Stillinger-Weber (force field) run on wurtzite ZnS, -2% biaxial strain in the (0001) plane finished: volume = 19.4 Å³ per atom [experiment: unstrained ZnS (P63mc): volume 19.81 Å³/atom (diffraction)]
DFT (LDA) run on SnGe₂O₆ (space group #5), +2% biaxial strain in the (010) plane (remark: doubtful: it relaxed to a cell whose proportions differ from the given one's by over 8%) finished: volume = 13.5 Å³ per atom
DFT-PBE run on HgSiO₃ (space group #12), at 4 GPa finished: volume = 11.7 Å³ per atom
DFT-PBE run on SnPbBa₂O₆ (space group #123), +3% biaxial strain in the (001) plane finished: volume = 16.4 Å³ per atom
DFT-PBE run on zinc-blende InP (space group #216) finished: volume = 26.3 Å³ per atom [experiment: volume 25.41 Å³/atom (diffraction)]
SevenNet-l3i5 (machine-learned potential) run on ordered In₀.₅Ga₀.₅P (space group #156) finished: volume = 23.7 Å³ per atom
MACE-MPA-0 (machine-learned potential) run on MnP-type PtGe (space group #62), -2.4% biaxial strain in the (001) plane finished: volume = 16.5 Å³ per atom [experiment: unstrained PtGe (Pnma): volume 16.14 Å³/atom (diffraction)]
PET-OMat-S (machine-learned potential) run on Ni₃PdGe₄ (space group #6) finished: volume = 14.4 Å³ per atom
DFT-PBEsol run on CdAg (space group #221) finished: volume = 17.8 Å³ per atom [experiment: volume 18.46 Å³/atom (diffraction)]
DFT-PBE run on ordered Hf₀.₂₅Zr₀.₇₅O₂ (space group #25), -1.6% biaxial strain in the (100) plane finished: volume = 11.3 Å³ per atom
DFT-PBEsol run on ZnCdAsCl (space group #160), at 0.5 GPa finished: volume = 24.9 Å³ per atom
DFT-PBEsol run on ordered Ga₀.₅Al₀.₅P (space group #156), at 2 GPa finished: volume = 19.8 Å³ per atom